DFT results

* CuGaTi2O6 (C2/m, No. 12): DFT-r2SCAN (remark: without LO-TO splitting) top zone-centre optical mode 712 cm-1
* SrGa2As2O (R3m, No. 160): r2SCANh (remark: without LO-TO splitting) top zone-centre optical mode 666 cm-1
* ferroelectric LiNbO3 (R3c): DFT-HSE06 (remark: without LO-TO splitting) top zone-centre optical mode 915 cm-1; vs measured: LiNbO3 (R-3): highest zone-centre phonon 738 cm⁻¹ (powder, Raman scattering)
* orthorhombic SrPbO3 (Pnma): DFT-r2SCAN (remark: without LO-TO splitting) top zone-centre optical mode 593 cm-1
* matlockite-type PbBrF: DFT-r2SCAN (remark: without LO-TO splitting) top zone-centre optical mode 272 cm-1
* monoclinic HfO2 (P21/c): PBE0 (remark: without LO-TO splitting) top zone-centre optical mode 775 cm-1; vs measured: highest zone-centre phonon 773 cm⁻¹ (Raman scattering)
* RbBaTiTaO6 (P63/mmc, No. 194): DFT-r2SCAN (remark: without LO-TO splitting) top zone-centre optical mode 842 cm-1
* RbGdTi2O6 (Cmc21): DFT-HSE06 (remark: without LO-TO splitting) top zone-centre optical mode 847 cm-1
* ordered Ba0.5Sr0.5MnO3 (Fm-3m, No. 225): r2SCAN+U (remark: without LO-TO splitting) top zone-centre optical mode 721 cm-1
* Cs4Mg3Br4Cl6 (Cmce): DFT-r2SCAN (remark: without LO-TO splitting) top zone-centre optical mode 340 cm-1
* GeS2 (C2/c): r2SCAN+rVV10 (remark: without LO-TO splitting) top zone-centre optical mode 444 cm-1
* AlRe3O12 (R3m): r2SCANh (remark: without LO-TO splitting) top zone-centre optical mode 1064 cm-1
* Al7O3(PO4)5 (C2, No. 5): DFT-r2SCAN (remark: without LO-TO splitting) top zone-centre optical mode 1236 cm-1
* M'-YTaO4: r2SCANh (remark: without LO-TO splitting) top zone-centre optical mode 827 cm-1; vs measured: highest zone-centre phonon 818 cm⁻¹ (M' (modified monoclinic), powder, Raman-active modes only, Raman spectroscopy)
* BaCO3 (R3m): DFT-HSE06 (remark: without LO-TO splitting) top zone-centre optical mode 1461 cm-1; vs measured: BaCO3 (Pnma): highest zone-centre phonon 1520 cm⁻¹ (unpolarised Raman)
* InGa2N3 (Cc, No. 9): r2SCANh (remark: without LO-TO splitting) top zone-centre optical mode 692 cm-1